We ran r²SCAN-D4//ωB97X-D3(BJ) on the gas-phase ligand exchange Co(acac)2 + AlH3 → CoH(acac) + AlH2(acac) (acac: acetylacetonate) (remark: not checked against measurements) and found that its reaction enthalpy ΔHr (298 K) is -73.4 kJ mol⁻¹. When the decomposition of surface-bound MoOCl3 to surface-bound MoCl3 and oxygen adatom on Mo(321) is calculated with r²SCAN+rVV10//rev-vdW-DF2 (remark: the same calculation in rev-vdW-DF2 missed its lab check; it probably has a faster way to split; a reactant or product has no intact minimum; further bonds break past the saddle), the forward barrier Ea,fwd, referenced to the adsorbed reactant is 0.54 eV and the transition-state energy referenced to the vapour-phase reactant is -6.42 eV. We ran one-shot HSE06 on r²SCAN+rVV10 orbitals and geometries on a vacuum-separated HfO2 (010) slab containing 6 cation layers and constructed from the monoclinic structure (space group P21/c) (with 1 adsorbed HCl per face in a 26 Å² surface unit cell) (remark: this method missed its lab check; sensitive to the arrangement of H; the k-mesh can miss a band edge) and found that its ionization energy (IE) from the bulk VBM to the mean vacuum level of the two faces is 9.09 eV. We ran r²SCAN+rVV10 on aluminum-doped Hf0.5Zr0.5O2 in the polar Pca2_1 phase, Al on 6.25% of cation sites with compensating V_O on 1.56% of O sites ((111) film with εxx = εyy = 0% in the film plane, one Hf15Zr15Al2O63 SQS supercell, all polar units switched together via the tetragonal phase) (remark: the tetragonal structure is distorted) and found that its mean distance moved by the anions relative to the cations is 0.461 angstrom and its effective charge of an anion over its travel is -1.95 e. When the transition state for the gas-phase abstraction reaction SiH3N(CH3)2 + CH3 → SiH3N(CH2)(CH3) + CH4 (along the doublet reaction coordinate) is calculated with ωB97X-D3(BJ), the absolute value of the imaginary frequency is 1565 cm-1, the net Hirshfeld charge on the first reactant moiety is 0.05 e and the sum of atomic spin populations over the first reactant is 0.46. We ran ωB97M-V//ωB97X-D3(BJ) on the unimolecular decomposition of the isolated La(NH2)2 cation to La(NH2) + NH2⁺ (remark: not checked against measurements) and found that its dissociation energy at 0 K is 10.14 eV. When gaseous MoCl(PMe3)2⁺ (cation of: chlorobis(trimethylphosphine)molybdenum) is calculated with ωB97M-V//ωB97X-D3(BJ), the ground-state 2S + 1 value is 5. We ran LAK + Landauer transport on Al at the Σ5 (310)[001] symmetric tilt grain boundary in fcc Cu (substituted for Cu, areal solute concentration 2.47 atoms/nm²) (remark: the same calculation in r2SCAN missed its lab check on pure metals' clean boundaries; the functionals differ widely on the added resistance; may not be converged) and found that its excess specific resistance relative to the clean boundary is 0.005 fΩ m², its area-specific resistance is 0.162 fΩ m², its mean probability of electron backscattering at the interface is 15.6 % and its conductance per area from the Landauer formula is 0.9640 ×10¹⁵ S/m². When a vacuum-separated Hf0.5Zr0.5O2 (-111) slab containing 6 cation layers and constructed from the monoclinic structure (space group P21/c) (Hf and Zr in alternate planes, bare, doped with 2 N for O and 1 O vacancy per 44 Å² cell, dopants in the middle layers) is calculated with r²SCAN+rVV10 (remark: not checked against measurements), the mean number of cations bound to N is 4, the mean nitrogen bond length ⟨d⟩ is 2.130 angstrom, the ⟨q_Bader⟩ of N is -1.69 e, the shortest distance from O vacancy to N is 2.24 Å, the nearest-neighbor N–N distance is 3.70 angstrom and the average bond vector change in regions remote from the dopants is 0.04 angstrom. When a surface O atom (bonded to O and 3 Zr; 2.7 Å below the adsorbate-free surface's top heavy atom) beside reacted XeF2 (split into Xe (with no bond to the surface) and 2 × F (on Zr)) on hydroxylated monoclinic ZrO2(-111), with 4.5 bridging OH per nm² (coverage 0.75 per nm²) is calculated with PBEsol ΔSCF on r²SCAN+rVV10 geometries (remark: its lab check passed, but had no case like this; other products may be lower), the O 1s binding energy (referenced to the vacuum level of the adsorbate-free surface, calibrated to one measured line) is 536.87 eV and the O 1s chemical shift referenced to the substrate's own O 1s line is 2.04 eV. When the gas-phase ion-pair formation e⁻ + GeMe3(SiMe3) → GeMe2(SiMe3)⁺ + CH3⁻ + e⁻ is calculated with PBE0-D3(BJ)//ωB97X-D3(BJ) (remark: not checked against measurements), the thermodynamic threshold energy at 0 K is 9.27 eV. When the ligand transfer O* + NbCl5 → O-NbCl4* + Cl*, which hands Cl to a top In atom (originally bonded to 5 O) on (111)-oriented bixbyite In2O3 with a clean surface (1.78 nm² surface cell) is calculated with r²SCAN+rVV10 (remark: not checked against measurements; a higher saddle may lie on the way), the activation barrier relative to the adsorbed state is 0.98 eV and the TS energy relative to separated reactants is -1.91 eV. We ran RPBE//rev-vdW-DF2 on the reaction RhI3* → RhI2* + I* on Rh(111) (remark: this method puts whole depositions too far uphill) and found that its ΔE of reaction with adsorbates at infinite separation is -0.10 eV. When an O atom (bonded to H and C, and to Ni of the surface) of intact adsorbed HCOOH on clean NiSi(010) (Pnma setting, b the shortest axis) (at a coverage of 0.89/nm²) is calculated with PBEsol ΔSCF on r²SCAN+rVV10 geometries (remark: not checked against measurements; the thin slab distorts; the surface is metastable, as it has a lower form), the O 1s BE shift (adsorbate-free surface WF added, ref. O bound to H and C in HCOOH gas) is -3.11 eV. We ran PBEsol at r²SCAN's lattice on the oxygen-phosphorus pair (O_N–P_Si) in beta-Si3N4 in P63/m, No. 176 (charge 0, Cs symmetry, atom: the defect's O, with 2 Si as neighbours) and found that its ωE (stiffest axis, all other atoms clamped) is 867 cm-1. As measured, HfW2 (Fd-3m) has a = 7.591 Å (diffraction). When C15 HfW2 in Fd-3m is calculated with r²SCAN, the a-axis lattice constant is 7.586 angstrom. When the reaction IrCp(CO)2(g) + 5 O2(g) → Ir(s) + 5 CO2(g) + 2 CO(g) + 5/2 H2(g) is calculated with rev-vdW-DF2 (remark: this method missed its lab check, putting depositions too far uphill), the reaction energy (electronic) is -19.17 eV, the Gibbs free energy of reaction at 200 °C and 1 bar partial pressure of each gas is -21.52 eV, the Gibbs free energy of reaction at 300 °C and 1 bar partial pressure of each gas is -21.93 eV and the Gibbs free energy of reaction at 400 °C and 1 bar partial pressure of each gas is -22.35 eV. We ran r²SCAN with HSE06 band edges on gadolinium substituting for niobium (Gd_Nb) in zeta-Nb2O5 (growth conditions chosen to minimise the dopant's formation energy, chemical potentials of -8.83 eV (Gd) and -7.36 eV (Nb) referenced to the elements) (remark: the guest's 4f shell is frozen; not checked against measurements) and found that its formation energy E_f of the defect with charge 0 for a Fermi level at the top of the valence band is 4.70 eV, its formation energy E_f of the defect with charge -2 for a Fermi level at the top of the valence band is 6.96 eV and its defect formation energy with EF halfway between the VBM and CBM is 2.90 eV. We ran RPBE//r²SCAN+rVV10 on the removal of one surface atom as SiBr(g) on Si(110), with one H on each top Si atom, after replacing 0.8 H per nm² by Br (1.25 nm² cell) (remark: not checked against measurements; an upper bound) and found that its ΔE_rem (minimum over sites found, any ligands supplied by the surface) is 4.48 eV. We ran harmonic transition-state theory on optB88-vdW//rev-vdW-DF2 on the reaction Al(N(CH3)2)(iPr-amd)* → Al(N(CH3)2)* + iPr-amd* on Al-terminated θ-CuAl2(001) (iPr-amd: N,N'-diisopropylacetamidinate) (remark: the same calculation in rev-vdW-DF2 missed its lab check on barriers; the surface itself rearranges; only an estimate, as no saddle converged) and found that its log10 k_fwd (s⁻¹) at 200 °C is -0.4, its log10 k_fwd (s⁻¹) at 300 °C is 1.7, its log10 k_fwd (s⁻¹) at 400 °C is 3.2 and its log10 of the reverse rate constant in s⁻¹ at 300 °C, per site at unit coverages is 4.0. We ran a mean-field microkinetic model on RPBE//rev-vdW-DF2 (worse than guessing on published processes) on thermal ALD of TiSi2 on Si-terminated C54-TiSi2(111) from Ti(N(CH3)2)2Cl2, then SiH4 (doses: 10 Pa for 2 s then 100 Pa for 10 s, with 5 s purges) (remark: this model missed its lab check; growth from the precursor alone may be false; the model has no sink for the precursor's carbon, so any that stays limits growth; some by-products' volatility is assumed; saturation is unsure, as dense layers rebuild the surface; no growth of TiSi2; that may be false, as this functional puts deposition too far uphill) and found that its net areal density of Si atoms added per cycle at 400 °C is 0.00 atoms/nm² and its net areal density of Ti atoms added per cycle at 400 °C is 0.00 atoms/nm². We ran PBEsol on wurtzite GaN with 16.7% Zn and 16.7% Ge on the cation sublattice (fully relaxed, single Ga32Zn8Ge8N48 SQS, single domain) (remark: not checked against measurements) and found that its elastic stiffness C11 is 324 GPa, its elastic stiffness C12 is 124 GPa, its elastic stiffness C13 is 92 GPa, its elastic stiffness C33 is 361 GPa and its elastic stiffness C44 is 85 GPa. We ran LAK on r²SCAN geometries on an O atom (neighbours Zn at 1.92 Å (which has 4 O), Zn at 1.95 Å (4 O), In at 2.09 Å (6 O); 3.96 Å from the defect) at an O vacancy (charge 0; the missing O was bonded to 2 In and 2 Zn; nearest metals In at 1.5 Å, Zn at 1.9 Å, In at 2.6 Å, Zn at 3.0 Å and Zn at 3.0 Å) in amorphous In-Zn-O with In:Zn = 1:2 (remark: such values missed their lab check; a learned potential made the glass) and found that its oxygen-17 quadrupolar coupling C_Q is 5.16 MHz and its quadrupolar asymmetry parameter ηQ is 0.76. We ran HSE06 (relaxed in HSE06) on interstitial fluorine in amorphous indium gallium zinc oxide (In:Ga:Zn = 1:3:2) (at a site where it rests at charge -1 as a fluoride ion, with F bonded to Zn at 2.04 Å, Ga at 2.20 Å, In at 2.51 Å, Fermi level at the conduction band minimum, against ½F2) (remark: a learned potential made the glass; not checked against measurements; one site in one model; includes a lasting rearrangement of the glass) and found that its formation energy of the defect in the -1 charge state is -3.70 eV.